Computed values

Formula  Symmetry  Case  measured  Theory  ΔHf [eV per atom]
orthorhombic BaLu₂O₄  Cmcm, No. 63  -  -  PBE  -3.21
K2PdTe2  Immm  -  -  r2SCAN  -0.95
AcGa4  I4/mmm  -  -  r2SCAN  -0.55
LiV3O4  I4/mmm  -  -  r²SCAN+U  -2.30
orthorhombic CaN₄Ta₂Y  Pnnm, No. 58  -  -  r2SCAN  -1.53
rhombohedral F₆NiSr  R-3, No. 148  -  -  r²SCAN+U  -2.62
orthorhombic Cs₂NiO₃  Cmcm, No. 63  -  -  r²SCAN+U  -1.14
hexagonal Cl₁₃CsSn₃Zn₃  P6₃, No. 173  -  -  r2SCAN  -1.35
monoclinic sulphur trioxide  Cc, No. 9  -  SO3 (α): formation enthalpy -454.5 kJ/mol (298 K)  r2SCAN  -1.10
trigonal NdRb₂ScSe₄  P-3m1, No. 164  -  -  r²SCAN+rVV10  -1.91
monoclinic AsClSr₂  P2₁/c, No. 14  -  -  r2SCAN  -1.91
hexagonal cuprous bromide  P6₃/mmc, No. 194  -  CuBr (cubic, F-43m): formation enthalpy -105 kJ/mol  r2SCAN  -0.29
tetragonal H₄TiV  P4/mmm, No. 123  no spin  -  r2SCAN  -0.39
3R-calcium disilicide  -  -  CaSi2 (6-layer polytype, R-3m): formation enthalpy -113.4 kJ/mol, or -0.3918 eV/atom (powder, 298 K, Knudsen effusion mass spectrometry and microbalance)  r2SCAN  -0.43
PtSeS  P3m1  -  -  r²SCAN+rVV10  -0.43
orthorhombic Cl₆MgNi₂  Fdd2, No. 43  -  -  r²SCAN+U  -1.38
orthorhombic BeLiP  Pnma, No. 62  -  -  HSE06  -0.65
tetragonal BCa₂FN₂  P4/nmm, No. 129  -  -  r2SCAN  -1.99
tetragonal Ca₂Ge₂Ni₃Si₂  P-4m2, No. 115  -  -  r2SCAN  -0.54
SrCoIO6  P312  -  -  r2SCAN  -1.41
orthorhombic Bi₂CuKS₄  Cmc2₁, No. 36  -  -  r²SCAN+rVV10  -0.66
Li6PtS2  Immm  -  -  PBE  -0.96
monoclinic AlC₂CsO₆  C2, No. 5  -  -  PBE  -1.91
K2ReH9  R32  -  -  r2SCAN  -0.31